DFT results

Task: estimate the PBE result for La4CoCd intermetallic (space group F-43m).
Answer: atomic volume 29.3 Å3/atom

Experimentally, ReSTe (F-43m) has a volume of 21.11 Å³/atom (296 K, diffraction).
Q: What does LDA give for ReSTe (space group P63mc)?
A: The atomic volume is 19.8 Å3/atom.